[a hybrid's calculation of manganese's light (HSE06 ΔSCF on r²SCAN+U's structure, scaled to measurement)] tetragonal CdP2O6 (I-4): energy of Mn²⁺'s emission = 2.48 eV